First-principles data

Formula  Space group  Case  Theory  Volume [Å³/atom]  experimental value
NiAs-type PtSn  #194  at a pressure of 4 GPa  DFT-LDA  19.1  PtSn (P63/mmc) at ambient pressure: volume 19.78 Å³/atom (diffraction)